According to r²SCAN, PbMgBiH (P4/nmm) (in the BaMgBiH lattice) (remark: without LO-TO splitting) has a highest zone-center phonon of 587 cm⁻¹.
According to SevenNet-0 (machine-learned potential), A15 Cr3Ir (remark: without LO-TO splitting) has a highest zone-center phonon of 223 cm⁻¹.
According to LDA, MgSc2Se4 (I-42m) (remark: without LO-TO splitting) has a highest zone-center phonon of 305 cm⁻¹.
At the rSCAN level, Mn2CoGa (F-43m) (+1.2% biaxial strain parallel to (001)) shows a volume of 12.8 Å³ per atom.
According to r²SCAN, chalcopyrite CdGeP2 (I-42d) has a volume of 22.5 Å³ per atom. In the lab, CdGeP2 (I-42d) shows a volume of 22.15 Å³/atom (diffraction).
At the B1WC level, Zr3S2Se4 (R3) (at 0.5 GPa) shows a theoretical smallest direct gap of 1.917 eV.
According to r²SCAN, MoPt2-type WPt2 (+3% biaxial strain parallel to (001)) has a density of states within about 0.2 eV of the Fermi level of 0.548 states/eV per atom, a mean Fermi velocity of 5.612 10⁵ m/s, an energy relative to the unstrained cell of 48.35 meV/atom and a mean in-plane stress, positive in tension of 16.10 GPa.
At the rVV10 level, Li2HfI6 (P-31m) shows a lowest optical phonon at the zone centre (negative if imaginary) of 46.94 cm⁻¹.
According to r²SCAN, CaInVF6 (P312) (-2.25% [0001] uniaxial strain) has a largest spin moment on one atom of 1.650 μB.
According to PET-OMat-S (machine-learned potential), ordered BaGa2Te1.5Se2.5 (Pm) has a shear modulus (Hill average) of 13.16 GPa, a Young's modulus (Hill average) of 33.07 GPa, a highest zone-centre vibration of the computed cell of 256.9 cm⁻¹, an energy of mixing from BaGa2Te4 and BaGa2Se4 in the Cccm structure of 8.090 meV/atom, a Poisson's ratio (Hill average) of 0.257 and a longitudinal speed of sound in a polycrystal of 2.893 km/s.
According to GGA-PBEsol, CoSb2-type IrN2 (-0.75% [100] uniaxial strain) (remark: without LO-TO splitting) has a highest zone-center phonon of 892 cm⁻¹.
At the HISS level, TaW3 (Immm) (remark: without LO-TO splitting) shows a highest zone-center phonon of 230 cm⁻¹.